Zr3Si2 (P4/mbm): calculated and measured properties

### Lattice constant a
| source | value | notes |
|---|---|---|
| experiment | 7.082 Å | U3Si2 type |
| experiment | 7.081 Å | U3Si2 type |
| experiment | 7.09 Å | powder, Debye-Scherrer X-ray diffraction |
| PBE | 7.111 Å | calculated |
| r2SCAN | 7.104 Å | calculated |

### Lattice constant c
| source | value | notes |
|---|---|---|
| experiment | 3.714 Å | U3Si2 type |
| experiment | 3.697 Å | powder, Debye-Scherrer X-ray diffraction |
| r2SCAN | 3.707 Å | calculated |
| PBE | 3.696 Å | calculated |

### Density
| source | value | notes |
|---|---|---|
| experiment | 5.9 g/cm³ | tetragonal, theoretical density |
| experiment | 5.86 g/cm³ | D5_a tetragonal |
| experiment | 5.88 g/cm³ | U3Si2 type |
| PBE | 5.85 g/cm³ | calculated |
| r2SCAN | 5.85 g/cm³ | calculated |
| rev-vdW-DF2 | 5.91 g/cm³ | calculated |
| PBEsol | 6.02 g/cm³ | calculated |
| revTPSS | 5.97 g/cm³ | calculated |
| LDA | 6.15 g/cm³ | calculated |
| r2SCAN+rVV10 | 5.89 g/cm³ | calculated |

### Formation energy
| source | value | notes |
|---|---|---|
| experiment | -92 kcal/mol, or -0.798 eV/atom | formation enthalpy, tetragonal |
| LDA | -0.96 eV/atom | calculated |
| PBE | -0.903 eV/atom | calculated |
| PBEsol | -0.961 eV/atom | calculated |
| PET-OMat-S (machine-learned potential) | -0.888 eV/atom | calculated |
| rev-vdW-DF2 | -0.9 eV/atom | calculated |
| r2SCAN+rVV10 | -0.947 eV/atom | calculated |
| PET-OMAD-S (machine-learned potential) | -0.958 eV/atom | calculated |
| revTPSS | -1.005 eV/atom | calculated |
| r2SCAN | -0.928 eV/atom | calculated |
| SG4 | -1.014 eV/atom | calculated |